Simulation summary

PET-OMat-S (machine-learned potential) predicts that RuPdCo2Ge4 (ruthenium palladium cobalt germanide) (space group #6) has a lowest Γ-point phonon frequency excluding acoustic modes (imaginary reported as negative) of 93.20 cm-1.
r²SCAN gives PbNb2O6 (lead niobium oxide) (space group #146) a calculated VBM–CBM gap of 3.00 eV.
r²SCAN predicts that In2BN3 (space group #156) has a harmonic average of the effective mass of holes over crystal directions of 0.264 m_0.
r2SCAN+D3(BJ) gives GaInPAs (space group #156) ((0001) in-plane biaxial strain of +2%) an atomic volume of 24.7 Å3/atom.
PET-MAD-S 1.6+D3(BJ) (machine-learned potential) gives ZnCdAsI (space group #160) an elastic stiffness constant C44 of 6.44 GPa, a Poisson's ratio (Hill) of 0.338, a longitudinal sound velocity v_l (polycrystalline) of 3.016 km/s, a S-wave velocity of the polycrystalline material of 1.491 km/s and a Debye temperature Θ_D from the average sound velocity of 160.2 K.
GGA-PBEsol gives Hf3Mo2CrN6 (hafnium molybdenum chromium nitride) (space group #156) (remark: not the ground state) a formation enthalpy of -0.97 eV/atom.
GGA-PBEsol predicts that Ag2Sn2C3 (space group R3m) has an electronic density of states near the Fermi level (within about 0.2 eV) of 0.247 states/eV per atom.
GGA-PBE predicts that Al4P2AsSb (space group #25) (under uniaxial strain of +0.5% in the [100] direction) has an E_strained − E_unstrained of 0.182 meV atom⁻¹ and a uniaxial stress (tension positive) of 0.521 GPa.
r²SCAN gives an atomically thin sheet of PdPtSe2S2 (uniaxially strained by +1.5% along a shortest lattice vector, transverse dimensions unchanged) (remark: doubtful) a valence band maximum below the vacuum level of 5.92 eV.
GGA-PBE predicts that WCrN (tungsten chromium nitride) (space group #129) (under uniaxial strain of -1% in the [110] direction) has an atomic volume of 10.7 Å3/atom.
PBE0 predicts that InGa3S4 (indium gallium sulfide) (space group #156) has a calculated direct gap E_g,dir of 2.861 eV.
SevenNet-0 (machine-learned potential) gives 21R-SiC (space group R3m) (+0.75% uniaxial strain along [0001]) an E_strained − E_unstrained of 0.712 meV atom⁻¹ and a uniaxial stress (tension positive) of 2.889 GPa.
r²SCAN predicts that InGaS3 (indium gallium sulfide) (space group #12) ((001) in-plane biaxial strain of +1%) has an a-axis length of 16.63 angstrom, a cell length b of 3.811 angstrom, a cell length c of 7.153 angstrom, a calculated density of 4.207 g/cc, an average nearest-neighbor distance of 2.343 angstrom and a distance from indium to the closest atom in its first coordination shell of 2.561 angstrom.
SevenNet-0 (machine-learned potential) gives Pb2BiTaO6 (lead bismuth tantalum oxide) (space group #148) a lowest Γ-point phonon frequency excluding acoustic modes (imaginary reported as negative) of -40.42 cm-1.
GGA-PBE gives BaCaTi2O6 (barium calcium titanium oxide) (space group #123) (at the lattice parameters of BaCaHf2O6) a calculated direct gap E_g,dir of 1.692 eV.
r²SCAN gives La4MnFe3O12 (lanthanum manganese iron oxide) (space group #2) a net magnetic moment μ of 0.05 Bohr magnetons per atom.
GGA-PBE gives Cs2SnCdI6 (cesium tin cadmium iodide) (space group #83) ((100) in-plane biaxial strain of +0.75%) a cell length c of 6.401 angstrom, a calculated density of 4.496 g/cc, an average nearest-neighbor distance of 3.249 angstrom, a distance from tin to the closest atom in its first coordination shell of 3.165 angstrom, a distance from tin to the furthest atom in its first coordination sphere of 3.200 angstrom and an out-of-plane strain normal to (100) of -0.821 %.
MACE-MPA-0 (machine-learned potential) predicts that an atomically thin sheet of MoZrSe2Te2 has a formation enthalpy of -0.69 eV/atom.
GGA-PBEsol predicts that CsCl-type CoSi has an atomic volume of 10.5 Å3/atom.
LDA gives an atomically thin sheet of CrGeTe3 (at the lattice parameters of CrSiTe3) a valence band maximum below the vacuum level of 5.03 eV.
GGA-PBE gives L11 PtCo (space group #166) (AFM, alternating (11-20) planes) an atomic volume of 13.6 Å3/atom. As measured, PtCo (P4/mmm) has a volume of 13.34 Å³/atom (diffraction).
GGA-PBE gives PbTiO3 (lead titanium oxide) (space group #160) (under uniaxial strain of +2% in the [0001] direction) a calculated direct gap E_g,dir of 2.682 eV.
r²SCAN gives Y3CoO6 (yttrium cobalt oxide) (space group #36) a maximum spin magnetic moment on a single atom of 2.920 μ_B.
SevenNet-l3i5 (machine-learned potential) predicts that intermetallic MnCoPd3Ni3 (space group #115) has an atomic volume of 12.9 Å3/atom.
AM05 predicts that intermetallic Au3Sn (space group #187) has an electronic density of states near the Fermi level (within about 0.2 eV) of 0.316 states/eV per atom and an average Fermi velocity of 11.36 10⁵ m/s.
HSE gives an atomically thin sheet of WMoO6 (tungsten molybdenum oxide) (remark: doubtful) an electron affinity of 7.34 eV.
revTPSS predicts that Ti2Fe4SnC (titanium iron tin carbide) (space group #123) (4 GPa) (remark: doubtful) has an electronic density of states near the Fermi level (within about 0.2 eV) of 0.146 states/eV per atom.
PBE+D3(BJ) gives anti-Ruddlesden-Popper Sr4Sb2O (space group #139) a harmonic average of the effective mass of holes over crystal directions of 0.262 m_0.
MACE-MPA-0 (machine-learned potential) predicts that YGa2AlN4 (space group Pm) has a formation enthalpy of -0.92 eV/atom.
r²SCAN predicts that Hf6ZrN7 (hafnium zirconium nitride) (space group #12) has a distance from hafnium to the closest atom in its first coordination shell of 2.226 angstrom and a distance from hafnium to the furthest atom in its first coordination sphere of 2.277 angstrom.
PET-MAD-S 1.6 (machine-learned potential) gives SrIrCd4 (space group Pmma) (-1.5% biaxial strain in the (001) plane) an E_strained − E_unstrained of 2.652 meV atom⁻¹ and an average of the two in-plane principal stresses (tension taken as positive) of -1.208 GPa.
MACE-MPA-0 (machine-learned potential) gives HfZrTi2O8 (hafnium zirconium titanium oxide) (space group #82) ((001) in-plane biaxial strain of +2.4%) an E_strained − E_unstrained of 16.09 meV atom⁻¹ and an average of the two in-plane principal stresses (tension taken as positive) of 9.333 GPa.